In the lab, WSe2 (P63/mmc) shows a refractive index of 4.5 and a size of the birefringence of 1.34 (layered, uniaxial, at 1550 nm, optically negative, spectroscopic ellipsometry). According to HSE06+D3, of the electrons alone, at long wavelengths, WSe2 (space group #194) has a n of 3.494 and an optical anisotropy Δn of 1.005.
According to HSE06, on the structure from r²SCAN+U, of the electrons alone, at long wavelengths, GdTiMoO6 (space group P212121) has a n of 2.387 and an optical anisotropy Δn of 0.017.